At the HSE06 hybrid DFT level, TiBiSe2 [P2/c, #13] shows a calculated bandgap of 0.00 eV.
At the HSE06 hybrid DFT level, SnSr3N [P6_3/mmc, #194] shows a calculated bandgap of 0.00 eV.
According to HSE06 hybrid DFT, MoSnMgO6 [P4_2nm, #102] has a calculated bandgap of 2.50 eV.
According to HSE06 hybrid DFT, AcTl2Na3O6 [C2/m, #12] has a calculated bandgap of 1.82 eV.
According to HSE06 hybrid DFT, InK2I3 [Immm, #71] has a calculated bandgap of 3.23 eV.
At the HSE06 hybrid DFT level, Sr2GeS4 [P2_1/m, #11] shows a calculated bandgap of 3.41 eV.
At the HSE06 hybrid DFT level, Cs2RbSn2Br7 [I4/mmm] shows a calculated bandgap of 1.34 eV.
According to HSE06 hybrid DFT, La2IrCuAs2O2 [P-4m2] has a calculated bandgap of 0.00 eV.
According to HSE06 hybrid DFT, MgHBr [Pbca, #61] has a calculated bandgap of 5.19 eV.
According to r2SCAN meta-GGA, LiBrF4 [I-4] has a calculated bandgap of 3.84 eV.
At the HSE06 hybrid DFT level, Pt3Cu3S8 [R-3m, #166] shows a calculated bandgap of 0.00 eV.
According to r2SCAN meta-GGA, Mn4CuS8 [F-43m, #216] has a calculated bandgap of 0.00 eV.
At the HSE06 hybrid DFT level, GaSm3O6 [Cmc2_1, #36] (remark: 4f levels left out) shows a calculated bandgap of 5.31 eV.
At the HSE06 hybrid DFT level, HoPr2Na3Se6 [C2/m, #12] (remark: 4f levels left out) shows a calculated bandgap of 2.55 eV.
According to r2SCAN meta-GGA, Hf4NiRh [I422] has a calculated bandgap of 0.00 eV.
At the HSE06 hybrid DFT level, UYF6 [Fm-3m, #225] shows a calculated bandgap of 2.19 eV.
At the HSE06 hybrid DFT level, AlAsS4 [P222, #16] shows a calculated bandgap of 2.97 eV.
At the r²SCAN+U level, Np3Na5O12 [P-62m, #189] shows a calculated bandgap of 0.00 eV.
According to HSE06 hybrid DFT, C12H8CoCuN8O4 [C2/c, #15] has a calculated bandgap of 2.98 eV.
At the HSE06 hybrid DFT level, Li6Po2Se [I4/mmm, #139] shows a calculated bandgap of 2.80 eV.
According to HSE06 hybrid DFT, CuOHF [P2_1/c, #14] has a calculated bandgap of 4.26 eV.
At the HSE06 hybrid DFT level, YO2H2I [P2_1/m, #11] shows a calculated bandgap of 3.61 eV.
At the HSE06 hybrid DFT level, Pb2SnF8 [C2/m] shows a calculated bandgap of 5.44 eV.
According to r2SCAN meta-GGA, GaCoMn2N [C2/m, #12] has a calculated bandgap of 0.00 eV.
According to HSE06 hybrid DFT, Ca2Sb2O8 [P-1, #2] has a calculated bandgap of 4.54 eV.
According to HSE06 hybrid DFT, Co2PbF8 [I-42m, #121] has a calculated bandgap of 2.96 eV.
Experiment gives Ca3Co2O6 (R-3c) a band gap of 1.55 eV (film, 100 nm, optical absorption). According to HSE06 hybrid DFT, Ca3Co2O6 [C2/c] has a calculated bandgap of 2.67 eV.
At the HSE06 hybrid DFT level, C7H8ClNOZn [P2_12_12_1, #19] shows a calculated bandgap of 4.55 eV.
At the HSE06 hybrid DFT level, C14 Be2Cr shows a calculated bandgap of 1.06 eV.
According to r2SCAN meta-GGA, RhNiLa [Imma, #74] has a calculated bandgap of 0.00 eV.
At the r2SCAN meta-GGA level, Ga2MnPoO8 [Cmmm, #65] shows a calculated bandgap of 0.32 eV.
At the HSE06 hybrid DFT level, Cd3CaBr8 [R-3m, #166] shows a calculated bandgap of 4.09 eV.